First-principles data

Crystal; Space group; System; Theory; Remark; Result; experimental value
SnZn₃CdO₆; R3m, rhombohedral; -; evGW0@r²SCAN; -; computed band gap 1.28 eV; -
Al₂GaFe₅; P4/mmm, tetragonal; -; TM; doubtful: it includes the strain energy of another functional's geometry; energy relative to the I4/mmm order 6.312 meV/atom; -
C₇H₁₆F₃NO₃S; P1̄, triclinic; under 1 GPa; HSE06+D3; -; volume 8.7 Å³/atom; C7H16F3NO3S (P-1) at ambient pressure: volume = 10.01 Å³/atom (173 K, diffraction)
Ni₂Ru₃GeSi₄; Amm2, orthorhombic; at the lattice parameters of Co₃Ni₂GeSi₄; DFT-PBEsol; -; density of states within about 0.2 eV of the Fermi level 0.219 states/eV per atom; -